Calculated properties

PET-OMAD-S (machine-learned potential) run on delta-Ni₂Si, -0.5% [001] uniaxial strain finished: average volume per atom = 10.6 Å^3/atom [measured: unstrained Ni2Si (Pnma): volume 10.92 Å³/atom (diffraction)]
PET-OMAD-S (machine-learned potential) run on trigonal Sn₂CGe (space group P3m1, no. 156), at 8 GPa finished: average volume per atom = 19.1 Å^3/atom